Calculated properties

According to DD-r²SCANH with spin-orbit coupling, tetragonal ZrOS in P4/nmm has a minimum direct energy gap less the fundamental gap with the dielectric-dependent hybrid DD-r²SCANH of 0.00 eV. According to PBEsol, SrZn4Al in Cmmm, #65 has a computed band gap E_g of 0.00 eV. According to linear response in PBEsol, LiCo2Se4 in P-3m1, #164 has a λ_e-ph of 0.28. According to r²SCAN+rVV10, K2Hg3Se4 in Pbcn (temperature: 300) has a κ_L along the highest-κ direction at room temperature (r2SCAN, BTE) of 0.47 W/(m K), a direction-averaged phonon thermal conductivity of the isotopically pure crystal at room temperature from the Boltzmann transport equation with r2SCAN of 0.37 W/(m K), a four-phonon contribution to the total scattering rate of heat-carrying phonons at room temperature (BTE, r2SCAN) of 30 % and a r2SCAN BTE mean free path Λ_50 at 50% thermal conductivity accumulation at room temperature of 6.6 nm. At the r2SCAN level, K2CuNbS4 in C2, #5 shows an atomic volume of 26.4 Å³/atom. As measured, K2CuNbS4 (Fddd) has a volume of 26.50 Å³/atom (diffraction). At the r2SCAN level, SrPd5 in P6/mmm, #191 shows an atomic volume of 18.6 Å³/atom. In the lab, it shows a volume of 18.37 Å³/atom (diffraction). According to r2SCAN, LiSnAs in R3m, #160 has a net magnetization of 0.00 μB/atom. At the r2SCAN level, LuAlGeO5 in Pbam, #55 shows a computed band gap E_g of 4.57 eV. According to r2SCAN, YPd2Al in Fm-3m, #225 has a width of the photon-energy range with indefinite permittivity of 0.00 eV, a CIE 1976 a,b chroma of 42, a lightness in CIE L*a*b* colour space of 78, a color coordinate a* of 4, a b* of 42 and a lowest plasma energy ħω_p over all polarisations of 5.83 eV. At the r2SCAN level, Li2BaCu2Si2 in R-3m (wavelength: 633, thickness: 10) shows a difference in %R between polarizations (λ = 633 nm) of 43 points. According to PBEsol, harmonic, Pm2AuZn in P4/mmm, #123 has an ω_max (PBEsol phonons) of 150 1/cm, a most negative imaginary-mode wavenumber calculated with the PBEsol functional (0 if none) of 0 1/cm, a lowest zone-centre optic phonon wavenumber calculated with PBEsol (negative when imaginary) of 70 1/cm, a phonon band centre of the Zn sublattice (DFT-PBEsol) of 106 1/cm, a 1D u_rms (Zn, 298 K, PBEsol) of 0.128 Å and a 1D u_rms (Zn, 0 K, PBEsol) of 0.0529 Å. According to r²SCAN+D4, CdSb2S4 in C2/m, #12 has an atomic volume of 27.1 Å³/atom.